{"formula": "BaLaO6Sc2", "sg": "Fm-3m", "xc": "LDA (VWN)", "density of states within about 0.2 eV of the Fermi energy [states/eV per atom]": 0.771}
{"formula": "C4Ti3W", "sg": "Pmm2", "xc": "PBEsol", "density of states within about 0.2 eV of the Fermi energy [states/eV per atom]": 0.786}
{"formula": "TaF4", "sg": "I4/mmm", "case": "-3% biaxial strain in the (001) plane", "xc": "LDA", "density of states within about 0.2 eV of the Fermi energy [states/eV per atom]": 0.504, "E(ε) − E(0) [meV/atom]": 33.70, "average in-plane normal stress (+ tensile, − compressive) [GPa]": -15.21}
{"formula": "SnTi3", "sg": "Pm-3m", "case": "+1% uniaxial strain along [111]", "xc": "r²SCAN", "density of states within about 0.2 eV of the Fermi energy [states/eV per atom]": 1.223, "E(ε) − E(0) [meV/atom]": 1.273, "uniaxial normal stress (compression negative) [GPa]": 2.237}
{"formula": "4H-elemental silver", "sg": "P63/mmc", "case": "+1.2% uniaxial strain along [11-20]", "xc": "HISS", "density of states within about 0.2 eV of the Fermi energy [states/eV per atom]": 0.230, "mean Fermi speed [10⁵ m/s]": 15.38, "E(ε) − E(0) [meV/atom]": 0.524, "uniaxial normal stress (compression negative) [GPa]": 0.834}
{"formula": "CaCuCN", "sg": "P4/nmm", "xc": "r²SCAN", "density of states within about 0.2 eV of the Fermi energy [states/eV per atom]": 0.350}
{"formula": "ordered Hf1.5Zr0.5N", "sg": "Amm2", "xc": "r2SCAN+D3(BJ)", "density of states within about 0.2 eV of the Fermi energy [states/eV per atom]": 0.386}
{"formula": "Nb5Ti", "sg": "Cmmm", "case": "at 7.5 GPa", "xc": "r2SCAN+SOC", "density of states within about 0.2 eV of the Fermi energy [states/eV per atom]": 1.414}
{"formula": "PtLi2In", "sg": "P4/mmm", "case": "on the lattice of PtAu2In", "xc": "mBEEF", "density of states within about 0.2 eV of the Fermi energy [states/eV per atom]": 0.330, "mean Fermi speed [10⁵ m/s]": 8.440}
{"formula": "Bi4CdGe2Zn", "sg": "I-4", "case": "-4.5% biaxial strain in the (001) plane, other dimensions held", "xc": "PBEsol", "density of states within about 0.2 eV of the Fermi energy [states/eV per atom]": 0.105, "E(ε) − E(0) [meV/atom]": 41.91, "average in-plane normal stress (+ tensile, − compressive) [GPa]": -5.077}
{"formula": "AgPd3Zr2", "sg": "P4mm", "xc": "HSE06", "density of states within about 0.2 eV of the Fermi energy [states/eV per atom]": 0.278}
{"formula": "Ag4GaInZn2", "sg": "Cmmm", "case": "-0.75% uniaxial strain along [001]", "xc": "HSE06", "density of states within about 0.2 eV of the Fermi energy [states/eV per atom]": 0.229}
{"formula": "Pt", "sg": "Fm-3m", "case": "+3% uniaxial strain along [111]", "lab value": "unstrained Pt (Fm-3m): plasma energy = 6.6 eV (300 K, infrared Drude fit), plasma energy = 5.15 eV (Drude fit by eye to infrared optical constants)", "xc": "r²SCAN", "density of states within about 0.2 eV of the Fermi energy [states/eV per atom]": 1.691, "mean Fermi speed [10⁵ m/s]": 4.368, "Drude plasma energy ħω_p averaged over directions [eV]": 8.930, "Drude ħω_p (ab-plane component) [eV]": 9.221, "intraband plasma energy for polarisation parallel to the c axis [eV]": 8.317, "ρ × λ (directional average) [10⁻¹⁶ Ω m²]": 3.719}
{"formula": "NiPtAl2", "sg": "P4/mmm", "xc": "PBEsol", "density of states within about 0.2 eV of the Fermi energy [states/eV per atom]": 0.419, "mean Fermi speed [10⁵ m/s]": 6.543}
{"formula": "CaGa3Mg", "sg": "I-4m2", "case": "on the lattice of CaZnGa3", "xc": "HSE06", "density of states within about 0.2 eV of the Fermi energy [states/eV per atom]": 0.193}
{"formula": "AgCu3Ni", "sg": "Imm2", "case": "-1.5% biaxial strain in the (001) plane", "xc": "r²SCAN", "density of states within about 0.2 eV of the Fermi energy [states/eV per atom]": 0.429}
{"formula": "KO6SrTi2", "sg": "P4/mmm", "xc": "r²SCAN", "density of states within about 0.2 eV of the Fermi energy [states/eV per atom]": 0.448}
{"formula": "C4GeMoW2", "sg": "P3m1", "case": "+0.5% biaxial strain in the (11-20) plane", "xc": "r2SCAN+rVV10", "density of states within about 0.2 eV of the Fermi energy [states/eV per atom]": 0.470, "E(ε) − E(0) [meV/atom]": 0.652, "average in-plane normal stress (+ tensile, − compressive) [GPa]": 1.777}
{"formula": "MoNbTa", "sg": "Imma", "case": "on the lattice of ZrNbMo", "xc": "HSEsol", "density of states within about 0.2 eV of the Fermi energy [states/eV per atom]": 0.365}
{"formula": "AlGa3P2Sb2", "sg": "P3m1", "case": "+2% uniaxial strain along [11-20]", "xc": "LDA", "density of states within about 0.2 eV of the Fermi energy [states/eV per atom]": 0.055}
{"formula": "MoNbSSe3", "sg": "P3m1", "xc": "optB88-vdW", "density of states within about 0.2 eV of the Fermi energy [states/eV per atom]": 0.479}
{"formula": "zirconium monogermanide", "sg": "Cmcm", "case": "-1.5% biaxial strain in the (001) plane", "xc": "r²SCAN", "density of states within about 0.2 eV of the Fermi energy [states/eV per atom]": 0.335, "mean Fermi speed [10⁵ m/s]": 4.212, "E(ε) − E(0) [meV/atom]": 6.353, "average in-plane normal stress (+ tensile, − compressive) [GPa]": -3.690}
{"formula": "Mo5Ru", "sg": "P4/mmm", "case": "on the lattice of Ta5Ru", "xc": "OFR2", "density of states within about 0.2 eV of the Fermi energy [states/eV per atom]": 1.104}
{"formula": "AgInSc2", "sg": "P4/mmm", "case": "on the lattice of MgSc2In", "xc": "LDA", "density of states within about 0.2 eV of the Fermi energy [states/eV per atom]": 1.230, "mean Fermi speed [10⁵ m/s]": 2.834}